Calculated properties

r²SCAN predicts that a thin film exposing the (111) face of ordered W0.5Mo0.5 (about 7 Å thick, with Nb for the outermost W) has a work function of 3.5 eV.
r²SCAN gives the (010) facet of monoclinic RuCuO4 (space group P21/c) (8.7 Å film) a work function of 6.4 eV.
r2SCAN+SOC predicts that the (100) facet of monoclinic PdAu4In (space group C2/m) (13.0 Å film) has a work function of 4.9 eV.
LDA gives the (100) facet of tetragonal YNi2Al2 (space group I4/mmm) (7.9 Å film) a work function of 4.1 eV.
PBEsol predicts that the (010) facet of monoclinic ZrTa2C3 (space group C2/c) (4.8 Å film) has a work function of 3.6 eV.
OFR2 gives a thin film exposing the (10-10) face of Cu7Zn2 (about 12 Å thick) a work function of 4.7 eV.
PBEsol predicts that the (010) facet of monoclinic Pt2AuZn6 (space group C2/m) (5.7 Å film) has a work function of 4.6 eV.
optPBE-vdW predicts that the (10-10) facet of hexagonal Mg3Y3RhPd2 (space group P-62m) (6.3 Å film) has a work function of 3.4 eV.
PBEsol predicts that the (001) surface of C54 TiGe2 (space group Fddd) (4.4 Å film) has a work function of 3.9 eV.
r2SCAN+rVV10 gives the (010) facet of orthorhombic Mn2B (space group Fddd) (3.5 Å film) a work function of 3.8 eV.
r2SCAN+SOC predicts that the (110) facet of monoclinic Nb5V (space group C2/m) (9.2 Å film) has a work function of 3.6 eV.
As measured, IrSi (Pnma) has a work function of 5.08 eV (photoemission in UHV). r²SCAN predicts that the (010) surface of MnP-type IrSi (space group Pnma) (4.9 Å film) has a work function of 5.1 eV.